First-principles data

When Ca3PbTi4O12 in Pm is calculated with HSE06, the calculated band gap is 2.95 eV.

We ran G0W0 with spin-orbit coupling on I6 Te1 Tl2 in P2₁/c, no. 14 and found that its calculated band gap is 2.23 eV. When it is measured, the optical gap is 1.47 eV (optical).

When Ge1 Se4 Zn2 in I4̄2m, no. 121 is calculated with G0W0 with spin-orbit coupling, the calculated band gap is 2.75 eV.

We ran HSE06 on Cd1 S4 Sb2 in C2/m, no. 12 and found that its calculated band gap is 2.08 eV.

We ran r²SCAN+rVV10 on Cu2 S2 Si1 Te2 Zn1 in P1, no. 1 and found that its calculated band gap is 1.37 eV.

When Co4 Fe1 Ni7 in P4/mmm, no. 123 is calculated with r2SCAN, the calculated band gap is 0.00 eV.

We ran r2SCAN on Lu1 Mo1 O4 in C2/c, no. 15 and found that its calculated band gap is 0.16 eV.

We ran evGW0 on Mg1 P2 in Pna2₁, no. 33 and found that its calculated band gap is 2.43 eV.

When Ba2 Cr1 O6 Ta1 in P6₃/mmc, no. 194 is calculated with HSE06, the calculated band gap is 3.83 eV.

We ran HSE06 on Na3Nb4O12 in P1 and found that its calculated band gap is 1.86 eV.

When Gd2 O5 Zr1 in Pnma, no. 62 is calculated with HSE06, the calculated band gap is 5.39 eV.

When SmTmO3 in Pnma is calculated with PBE0 (remark: 4f levels left out), the calculated band gap is 7.06 eV.

When Ge3 Li1 Sb1 Te5 in R3m, no. 160 is calculated with r²SCAN+rVV10, the calculated band gap is 0.81 eV.

We ran r2SCAN on Cu1 Ni4 U1 in F4̄3m, no. 216 and found that its calculated band gap is 0.00 eV.

We ran HSE06 on Ge5 Se1 Te4 in I4/mmm, no. 139 and found that its calculated band gap is 0.34 eV.

When Bi2 Ca1 O6 in P3̄1m, no. 162 is calculated with r2SCAN, the calculated band gap is 1.59 eV.